formula  symmetry  case  functional  result  experimental value
Cs2Li2TiTe4  P42/mcm  -  PBE  mass density 4.08 g/cm³; energy relative to competing phases -31 meV atom⁻¹; cohesive energy (E_coh) 3.20 eV/atom  -
CsLi₃Zn₂Se₄  Imm2, orthorhombic  -  HSE06  calculated direct gap Eg^dir 2.87 eV  -
LuIr2Si2  P4/nmm  -  r²SCAN  heat of formation -1.09 eV/atom  -
alpha-ThSi2-type LaSi₂  -  spin polarisation off  r²SCAN  V/N 21.9 A^3/atom  -
KMo3S3  P63/m  -  r²SCAN+rVV10  V/N 20.7 A^3/atom  -
CaSnS₂  I4₁/amd, tetragonal  -  vdW-DF-cx  mass density 3.94 g/cm³  -
CsCl-type CsBr  Pm-3m  -  PBEsol  net magnetization 0.00 μB per atom  -
NaMnF3  R3  -  r²SCAN  site magnetic moment (max.) 4.24 μ_B; volume magnetization μ0M 0.66 T; energy by which FM order is favored over the best competing order -9.4 meV per magnetic atom  -
RbZnP  P6₃/mmc, hexagonal  -  HSE06  calculated direct gap Eg^dir 1.50 eV  -
BaCl2F8  I422  -  r²SCAN  mass density 3.04 g/cm³; energy relative to competing phases 35 meV atom⁻¹; cohesive energy (E_coh) 2.68 eV/atom  -
TaRhSn  P63/mmc  -  r²SCAN+rVV10  net magnetization 0.00 μB per atom  -
BaCd₂Sb₂  P-3m1, trigonal  -  r²SCAN+rVV10  heat of formation -0.68 eV/atom  -
Ca₇Ni₈Zn₆Ge₈  Fm-3m, cubic  -  r²SCAN  heat of formation -0.37 eV/atom  -
InSiSe₃  R-3, rhombohedral  -  r²SCAN+rVV10  mass density 5.05 g/cm³; energy relative to competing phases -53 meV atom⁻¹; cohesive energy (E_coh) 3.73 eV/atom  -
(H3P2O2Cl3)(HCl)2  P1  -  r²SCAN+D3  calculated direct gap Eg^dir 5.19 eV  -
CaRhIn₂  Cmcm, orthorhombic  -  r²SCAN  heat of formation -0.63 eV/atom  -
HgNO₃  C2/m, monoclinic  -  r²SCAN+rVV10  calculated band-gap energy 3.05 eV  -
alpha-LiIO₃  -  -  evGW0 from r²SCAN  smallest direct gap from eigenvalue self-consistent GW0 6.69 eV  -
TbPtSi  Pnma, orthorhombic  -  PBE  V/N 19.0 A^3/atom  volume = 18.48 Å³/atom (diffraction)
BaSrCuHgO₄  P4mm, tetragonal  double counting: following, kelvin: 600  PBEsol+DMFT at 600 K, paramagnetic  maximum persistent local magnetic moment along one axis in the paramagnetic state (DMFT) 0.3 μ_B; largest single-axis instantaneous local moment from dynamical mean-field theory 0.82 μ_B  -
RbInW₂O₈  P-3m1, trigonal  -  HSE06  heat of formation -2.09 eV/atom  -
Ba2ZrReO6  I4/mcm  -  r²SCAN  heat of formation -2.95 eV/atom  -
RbNiWCl₆  P222₁, orthorhombic  -  r²SCAN+U+rVV10  site magnetic moment (max.) 1.81 μ_B; volume magnetization μ0M 0.00 T; energy by which FM order is favored over the best competing order -184 meV per magnetic atom  -
HoOsBeB  P2₁2₁2₁, orthorhombic  -  PBE  shear modulus of elasticity 105 GPa; Young modulus 262 GPa  -
Fe₂HfN₂  P-3m1, trigonal  -  r²SCAN  mass density 9.31 g/cm³; cohesive energy (E_coh) 5.77 eV/atom; density of states at the Fermi level 0.272 per eV per atom  -
LaVGe  P4/nmm, tetragonal  -  r²SCAN  net magnetization 0.00 μB per atom  -
Mn4Ni3Cu3Si2  C2/m  -  r²SCAN  heat of formation -0.33 eV/atom  -
Mg₂PbN  P6₃/mmc, hexagonal  -  r²SCAN  heat of formation -0.56 eV/atom  -
(110)-oriented CsCl-type ScCd surface  -  -  r²SCAN  surface energy 1.25 J/m2  -
Na₂RuOsO₆  P2₁/c, monoclinic  -  r²SCAN  heat of formation -1.42 eV/atom  -
CeCoSi  P4/nmm, tetragonal  spin polarisation off  r²SCAN  heat of formation -0.55 eV/atom  -
LiVTc₂O₆  P1, triclinic  -  r²SCAN+U  V/N 10.2 A^3/atom  -